Calculated properties

* Sm2Mn3Sb4S12 (C2/m): BEEF-vdW (remark: in its own antiferromagnetic order; 4f moments left out) magnetic moment per atom 0.00 μ_B/atom
* tetragonal sodium tetrathioantimonate (P-421c): vdW-DF3-opt2 (remark: without LO-TO splitting) highest-frequency Γ mode without LO–TO splitting 373 cm-1
* trithorium tetranitride (Th3N4) (R-3m): B3LYP calculated Eg (direct) 3.41 eV
* MnP-type nickel monosilicide: AM05 ΔEf -0.61 eV per atom [measured: formation enthalpy = -86.3 kJ/mol]
* Mg2Si (Fm-3m): r2SCAN meta-GGA static dielectric constant 19.7 [measured: static permittivity = 18.8]
* c-Zr3N4 (I-43d): HSE06 hybrid DFT a-axis length 6.738 angstrom [measured: a = 6.74 Å (cubic (c-Zr3N4))]
* cubic scandium(III) fluoride: r2SCAN+D4 shear modulus (isotropic average) 44.1 GPa, E_iso 115 GPa, polycrystalline Poisson's ratio ν 0.307, stiffness matrix element C11 262 GPa, stiffness matrix element C12 18.6 GPa, stiffness matrix element C13 18.6 GPa
* tetragonal barium tungsten oxide: r2SCAN+D3 ω_max(Γ) with LO-TO splitting 940 cm-1
* Cu3Mg(OH)6Cl2 (P-3m1): r2SCANh calculated Eg (direct) 3.07 eV
* B1 titanium(IV) carbide: r2SCAN meta-GGA shear modulus (isotropic average) 193 GPa, E_iso 466 GPa, polycrystalline Poisson's ratio ν 0.206, stiffness matrix element C11 530 GPa, stiffness matrix element C12 130 GPa, stiffness matrix element C13 130 GPa [measured: shear modulus = 184 GPa, Young's modulus = 450 GPa (fcc), Poisson's ratio = 0.19, C11 = 513 GPa (halite, single crystal), C12 = 113 GPa]
* chalcopyrite AgAlS2 (I-42d): r2SCAN+rVV10 a-axis length 5.709 angstrom, unit-cell parameter c 10.289 angstrom [measured: a = 5.695, c = 10.26 Å (chalcopyrite)]
* chalcopyrite CdSiAs2 (I-42d): HSE06 hybrid DFT static dielectric constant 12.9
* tetrapotassium hexaniobate (K4Nb6O17) (Pna21): BLYP ω_max(Γ) with LO-TO splitting 884 cm-1
* D023 zirconium trialuminide (I4/mmm): MS2 a-axis length 3.994 angstrom, unit-cell parameter c 17.232 angstrom [measured: a = 4.009, c = 17.261 Å (diffraction)]
* fcc strontium: vdW-DF2 stiffness matrix element C33 15.3 GPa, stiffness matrix element C44 14.4 GPa, stiffness matrix element C66 14.4 GPa [measured: C44 = 9.9 GPa (from measured phonon spectra)]
* indium tribromide (InBr3) (C2/m): r2SCAN0 volume per atom 32.9 Å^3/atom [measured: volume = 30.33 Å³/atom (diffraction)]
* A15 V3Ga (Pm-3n): revPBE ΔEf -0.17 eV per atom
* vanadium aluminium carbide MAX phase (P63/mmc): DFT (PBE) stiffness matrix element C33 322 GPa, stiffness matrix element C44 148 GPa, stiffness matrix element C66 133 GPa
* delafossite copper indium oxide (R-3m): HSE06+D3 calculated Eg (direct) 2.77 eV
* zinc-blende BP (F-43m): PET-MAD, harmonic, on a structure that the potential relaxed and DFT didn't long-wavelength transverse optical (TO) phonon frequency 802 cm-1 [measured: zone-centre TO phonon = 823 cm⁻¹ (sphalerite)]
* GdPd (Cmcm): AM05 Gd spin magnetic moment ms 6.96 μ_B
* YInO3 (P63cm): DFT (PBEsol) (remark: of the electrons alone, at long wavelengths) optical refractive index 2.12, birefringence 0.0377
* vacancy-ordered double perovskite cesium hexabromotellurate(IV), based on the r²SCAN-rVV10 crystal structure: HSE06 hybrid DFT calculated Eg (direct) 2.81 eV
* BaSn5 (P6/mmm): HSE06+D3 ΘD 204 K [measured: Debye temperature = 182.5 K (hexagonal, AlB2-derived variant, single crystal, calorimetric, relaxation heat capacity)]
* hexagonal ReB2 (P63/mmc): vdW-DF2 stiffness matrix element C33 908 GPa, stiffness matrix element C44 220 GPa, stiffness matrix element C66 231 GPa [measured: C33 = 1023 GPa (hexagonal ReB2 type, 295 K, resonant ultrasound spectroscopy), C44 = 269 GPa (hexagonal ReB2 type, 295 K, resonant ultrasound spectroscopy), C66 = 241 GPa (hexagonal ReB2 type, 295 K, resonant ultrasound spectroscopy)]
* dolomite CaMg(CO3)2 (R-3): r2SCAN+rVV10 shear modulus (isotropic average) 48.8 GPa, E_iso 127 GPa, polycrystalline Poisson's ratio ν 0.296, stiffness matrix element C11 220 GPa, stiffness matrix element C12 75.1 GPa, stiffness matrix element C13 66.1 GPa [measured: shear modulus = 45 GPa (dolomite, isotropic polycrystalline average), Young's modulus = 116.6 GPa (dolomite), Poisson's ratio = 0.295 (dolomite), C11 = 205 GPa (dolomite), C12 = 71 GPa (dolomite), C13 = 57.4 GPa (ultrasonic)]
* γ(H)-Bi2MoO6: r2SCAN meta-GGA energy required to separate the solid into free neutral atoms 4.76 eV per atom
* Nd3Ni13B2 (P6/mmm): r2SCAN+rVV10 (remark: in its own antiferromagnetic order; 4f moments left out) magnetic moment per atom 0.00 μ_B/atom [measured: Nd3Ni13B2 (phase not stated): saturation moment per atom = 0.381 μB (4.2 K, at 9 T)]
* Pd2ZrSn (Fm-3m): LAK ΔEf -0.61 eV per atom
* Mg2GeSe4 (Pnma): r2SCAN0 calculated energy band gap 3.43 eV [measured: band gap = 2.02 eV (orthorhombic, single crystal)]
* strontium gallate (SrGa2O4) (P21/c): B3LYP ΔEf -2.45 eV per atom
* FeSb2O4 (P42/mbc): RPBE (remark: the highest of several in any direction) zone-center LO phonon frequency 647 cm-1